{"formula": "Ba3Sr3BiSb2Cl3", "sg": "Cm", "xc": "GGA-PBEsol", "longitudinal wave speed cL in a polycrystal [km/s]": 2.756, "shear sound speed (polycrystalline) [km/s]": 1.479, "ΘD (elastic) [K]": 148.9}
{"formula": "TiWHf2O8", "sg": "Imm2", "xc": "GGA-PBEsol", "longitudinal wave speed cL in a polycrystal [km/s]": 6.469, "shear sound speed (polycrystalline) [km/s]": 3.349, "ΘD (elastic) [K]": 492.3}
{"formula": "Al4GaIn3Sb7As", "sg": "Pm", "xc": "MACE-MPA-0 (machine-learned potential)", "longitudinal wave speed cL in a polycrystal [km/s]": 3.960, "shear sound speed (polycrystalline) [km/s]": 2.125, "ΘD (elastic) [K]": 224.3}
{"formula": "Nb4CoAg2", "sg": "Cmmm", "xc": "HSE", "longitudinal wave speed cL in a polycrystal [km/s]": 5.578, "shear sound speed (polycrystalline) [km/s]": 2.988, "ΘD (elastic) [K]": 390.6}
{"formula": "Rb3SF", "sg": "Pm-3m", "xc": "HSE", "longitudinal wave speed cL in a polycrystal [km/s]": 3.357, "shear sound speed (polycrystalline) [km/s]": 1.903, "ΘD (elastic) [K]": 201.8}
{"formula": "Ni3Pt2Y", "sg": "P6/mmm", "xc": "GGA-PBEsol", "longitudinal wave speed cL in a polycrystal [km/s]": 4.939, "shear sound speed (polycrystalline) [km/s]": 2.610, "ΘD (elastic) [K]": 352.2}
{"formula": "Fe4Mo", "sg": "P-1", "xc": "GGA-PBEsol", "longitudinal wave speed cL in a polycrystal [km/s]": 6.341, "shear sound speed (polycrystalline) [km/s]": 3.298, "ΘD (elastic) [K]": 482.6}
{"formula": "NiPt2Fe3", "sg": "C2/m", "xc": "r²SCAN", "longitudinal wave speed cL in a polycrystal [km/s]": 4.840, "shear sound speed (polycrystalline) [km/s]": 2.397, "ΘD (elastic) [K]": 339.2}
{"formula": "Cu3Li", "sg": "R-3m", "xc": "SevenNet-l3i5 (machine-learned potential)", "longitudinal wave speed cL in a polycrystal [km/s]": 4.695, "shear sound speed (polycrystalline) [km/s]": 2.290, "ΘD (elastic) [K]": 335.7}
{"formula": "YRhPdZn", "sg": "F-43m", "xc": "SevenNet-l3i5 (machine-learned potential)", "longitudinal wave speed cL in a polycrystal [km/s]": 3.738, "shear sound speed (polycrystalline) [km/s]": 0.864, "ΘD (elastic) [K]": 113.0}
{"formula": "Ni5PdFe4", "sg": "Pmmm", "xc": "r²SCAN", "longitudinal wave speed cL in a polycrystal [km/s]": 5.784, "shear sound speed (polycrystalline) [km/s]": 2.985, "ΘD (elastic) [K]": 440.1}
{"formula": "Ru2ZrSiGe", "sg": "I4mm", "xc": "GGA-PBEsol", "longitudinal wave speed cL in a polycrystal [km/s]": 5.888, "shear sound speed (polycrystalline) [km/s]": 2.928, "ΘD (elastic) [K]": 389.7}
{"formula": "Cd4Mg2SSe5", "sg": "P1", "xc": "GGA-PBEsol", "longitudinal wave speed cL in a polycrystal [km/s]": 3.891, "shear sound speed (polycrystalline) [km/s]": 1.779, "ΘD (elastic) [K]": 199.2}
{"formula": "GaCo2Y2", "sg": "C2/c", "xc": "r²SCAN", "longitudinal wave speed cL in a polycrystal [km/s]": 4.614, "shear sound speed (polycrystalline) [km/s]": 2.403, "ΘD (elastic) [K]": 303.5}
{"formula": "In2Cd2Li2Te5Se", "sg": "P1", "xc": "GGA-PBEsol", "longitudinal wave speed cL in a polycrystal [km/s]": 2.974, "shear sound speed (polycrystalline) [km/s]": 1.513, "ΘD (elastic) [K]": 159.5}
{"formula": "Ga3AlPAs2Sb", "sg": "P1", "xc": "GFN1-xTB (tight binding)", "longitudinal wave speed cL in a polycrystal [km/s]": 4.648, "shear sound speed (polycrystalline) [km/s]": 2.493, "ΘD (elastic) [K]": 287.0}
{"formula": "Zn4SeSTe2", "sg": "I-4", "xc": "SG4", "longitudinal wave speed cL in a polycrystal [km/s]": 4.187, "shear sound speed (polycrystalline) [km/s]": 2.202, "ΘD (elastic) [K]": 253.9}
{"formula": "Au3Mn", "sg": "I4/mmm", "xc": "r²SCAN", "longitudinal wave speed cL in a polycrystal [km/s]": 3.353, "shear sound speed (polycrystalline) [km/s]": 1.359, "ΘD (elastic) [K]": 178.4}
{"formula": "Rb2CuAgHfTe4", "sg": "C222", "xc": "GGA-PBEsol", "longitudinal wave speed cL in a polycrystal [km/s]": 2.619, "shear sound speed (polycrystalline) [km/s]": 1.483, "ΘD (elastic) [K]": 154.7}
{"formula": "AlIn4GaP4As2", "sg": "Cm", "xc": "MACE-MPA-0 (machine-learned potential)", "longitudinal wave speed cL in a polycrystal [km/s]": 4.846, "shear sound speed (polycrystalline) [km/s]": 2.527, "ΘD (elastic) [K]": 285.8}
{"formula": "strontium yttrium oxide", "sg": "Fd-3m", "xc": "HSE", "longitudinal wave speed cL in a polycrystal [km/s]": 6.105, "shear sound speed (polycrystalline) [km/s]": 3.050, "ΘD (elastic) [K]": 399.2, "observed": "SrY2O4 (Pnma): longitudinal speed of sound 6.175 km/s (polycrystal, 99% dense, ultrasonic pulse-echo), transverse speed of sound 3.479 km/s (polycrystal, 99% dense, ultrasonic pulse-echo), Debye temperature 471 K (ceramic, from elastic constants, 98.8% dense, sound velocity)"}
{"formula": "Ni7Cu3", "sg": "C2/m", "xc": "GGA-PBEsol", "longitudinal wave speed cL in a polycrystal [km/s]": 5.913, "shear sound speed (polycrystalline) [km/s]": 3.060, "ΘD (elastic) [K]": 464.0}
{"formula": "RhSrAs", "sg": "P213", "xc": "MACE-MPA-0 (machine-learned potential)", "longitudinal wave speed cL in a polycrystal [km/s]": 3.759, "shear sound speed (polycrystalline) [km/s]": 1.279, "ΘD (elastic) [K]": 150.9}
{"formula": "SnPd6La2Ge", "sg": "C2/m", "xc": "r²SCAN", "longitudinal wave speed cL in a polycrystal [km/s]": 3.861, "shear sound speed (polycrystalline) [km/s]": 1.830, "ΘD (elastic) [K]": 222.4}
{"formula": "AlYLaMg", "sg": "F-43m", "xc": "MACE-MPA-0 (machine-learned potential)", "longitudinal wave speed cL in a polycrystal [km/s]": 4.581, "shear sound speed (polycrystalline) [km/s]": 2.662, "ΘD (elastic) [K]": 293.2}
{"formula": "Sc3MnS4", "sg": "Pm-3m", "xc": "r²SCAN", "longitudinal wave speed cL in a polycrystal [km/s]": 6.866, "shear sound speed (polycrystalline) [km/s]": 3.891, "ΘD (elastic) [K]": 494.8}
{"formula": "NbVMoSi", "sg": "Ama2", "xc": "GGA-PBEsol", "longitudinal wave speed cL in a polycrystal [km/s]": 7.031, "shear sound speed (polycrystalline) [km/s]": 3.926, "ΘD (elastic) [K]": 535.3}
{"formula": "cubic cadmium peroxide", "sg": "Pa-3", "xc": "MACE-MPA-0 (machine-learned potential)", "longitudinal wave speed cL in a polycrystal [km/s]": 4.936, "shear sound speed (polycrystalline) [km/s]": 2.235, "ΘD (elastic) [K]": 319.4}
{"formula": "BaSrTiRuO6", "sg": "F-43m", "xc": "GGA-PBEsol", "longitudinal wave speed cL in a polycrystal [km/s]": 7.133, "shear sound speed (polycrystalline) [km/s]": 4.024, "ΘD (elastic) [K]": 579.3}
{"formula": "CaSr3O4", "sg": "Pm-3m", "xc": "rigid-ion Morse (force field)", "longitudinal wave speed cL in a polycrystal [km/s]": 5.530, "shear sound speed (polycrystalline) [km/s]": 3.112, "ΘD (elastic) [K]": 407.5}
{"formula": "Ni3Co", "sg": "R-3m", "xc": "MACE-MPA-0 (machine-learned potential)", "longitudinal wave speed cL in a polycrystal [km/s]": 6.408, "shear sound speed (polycrystalline) [km/s]": 3.484, "ΘD (elastic) [K]": 521.0}
{"formula": "AlIrRuZr", "sg": "F-43m", "xc": "SG4", "longitudinal wave speed cL in a polycrystal [km/s]": 5.858, "shear sound speed (polycrystalline) [km/s]": 3.262, "ΘD (elastic) [K]": 436.0}